Computed values

At the MACE-MPA-0 (machine-learned potential) level, tetragonal Co8Pt (I4/mmm, #139) shows a V/N of 11.5 Å³/atom.

According to SevenNet-l3i5 (machine-learned potential), rhombohedral TiB3 (R-3m, #166) has a V/N of 8.5 Å³/atom.

According to rev-vdW-DF2, monoclinic C2H6N4Se2 (P21/c, #14) has a V/N of 11.4 Å³/atom.

According to SevenNet-0 (machine-learned potential), Ag4Zn2TiGeSe8 (C2) has a V/N of 26.1 Å³/atom.

According to r2SCAN meta-GGA, monoclinic SnGe5 (Cm, #8) (remark: doubtful: the cell may not be fully relaxed) has a V/N of 24.8 Å³/atom.

At the HSE06+D3 level, trigonal ordered GaTe0.5Se0.5 (P-3m1, #164) (P-3m1 order with 0% unlike pairs) shows a V/N of 27.8 Å³/atom.

At the rVV10 level, rhombohedral C3H12GaN (R3m, #160) shows a V/N of 9.2 Å³/atom. When C3H12GaN (R3m) is measured, the volume is 9.78 Å³/atom (150 K, diffraction).

At the MACE-MPA-0 (machine-learned potential) level, rhombohedral In4Al3P4Sb3 (R3m, #160) shows a V/N of 27.7 Å³/atom.

At the SevenNet-l3i5+D3(BJ) (machine-learned potential) level, trigonal ordered Ga0.625Al0.375Se0.625S0.375 (P3m1, #156) shows a V/N of 23.4 Å³/atom.

At the MACE-MPA-0 (machine-learned potential) level, rhombohedral TaTiCo3Cu (R3m, #160) (+2.4% uniaxial strain along [0001]) shows a V/N of 12.9 Å³/atom.

At the r²SCAN+D3(BJ) level, orthorhombic ZrSc2Pt3In3 (Amm2, #38) shows a V/N of 19.1 Å³/atom.

At the DFT (PBEsol) level, hexagonal aluminum diboride (P6/mmm, #191) (+2% uniaxial strain along [11-20]) shows a V/N of 8.6 Å³/atom.

At the MACE-MPA-0 (machine-learned potential) level, tetragonal ordered Sn0.5Ge0.5S0.25Se0.75 (I4/mmm, #139) (at 4 GPa) shows a V/N of 23.1 Å³/atom.

According to rMS-RPBEl, CsKSe (P4/nmm) has a V/N of 44.2 Å³/atom.

At the SevenNet-l3i5 (machine-learned potential) level, Co2Au2GaSb (P-6m2) shows a V/N of 15.8 Å³/atom.

According to DFT (PBEsol), hexagonal Pt2Si3 (P63/mmc, #194) has a V/N of 15.9 Å³/atom.

At the PET-OMAD-S (machine-learned potential) level, CaMgMo2N6 (P1) (-2% biaxial strain in the (010) plane) shows a V/N of 13.5 Å³/atom.

At the r2SCAN meta-GGA level, HfZrIr2Co2Cd2 (P-4m2) shows a V/N of 15.9 Å³/atom.

At the r²SCAN+D3(BJ) level, trigonal SnPt2SSe5 (P3m1, #156) (+1% biaxial strain in the (0001) plane) shows a V/N of 22.4 Å³/atom.

At the DFT (PBEsol) level, hexagonal TaW4CrN6 (P-6m2, #187) shows a V/N of 9.9 Å³/atom.

According to PET-OMat-S (machine-learned potential), orthorhombic Co4Ni (Immm, #71) (-2% biaxial strain in the (100) plane) has a V/N of 10.5 Å³/atom.

According to r2SCAN meta-GGA, trigonal BaSnV2O8 (P-3m1, #164) has a V/N of 16.4 Å³/atom.

According to DFT (PBEsol), alpha-SrSiO3 (C2/c) (-1% biaxial strain in the (010) plane) has a V/N of 14.7 Å³/atom. When unstrained SrSiO3 (C2/c) is measured, the volume is 14.92 Å³/atom (293 K, diffraction).

According to HISS, cubic CoFe7 (Fm-3m, #225) has a V/N of 13.0 Å³/atom.

According to DFT-LDA, orthorhombic Ba2CuO3 (Immm, #71) (+2.4% biaxial strain in the (001) plane) has a V/N of 16.7 Å³/atom.

According to optB88-vdW, chalcopyrite zinc silicon phosphide has a V/N of 19.8 Å³/atom.

At the DFT (PBEsol) level, tetragonal Ce2Ir3PdSi4 (P-4m2, #115) (at 7.5 GPa) shows a V/N of 16.2 Å³/atom.

According to r2SCAN meta-GGA, orthorhombic AlW3 (Immm, #71) has a V/N of 15.6 Å³/atom.

According to vdW-DF3-opt2, trigonal PbMg2SeTe2 (P3m1, #156) (at 2 GPa) has a V/N of 33.0 Å³/atom.

According to DFT (PBEsol), monoclinic HfTi2Zn2Al2 (C2/m, #12) has a V/N of 16.0 Å³/atom.

According to DFT (PBEsol), ZrTiPd2Si4 (Pm) (-1.5% biaxial strain in the (001) plane) has a V/N of 15.1 Å³/atom.

According to SevenNet-l3i5 (machine-learned potential), Rb2TiCl5 (P4/mmm) has a V/N of 32.6 Å³/atom.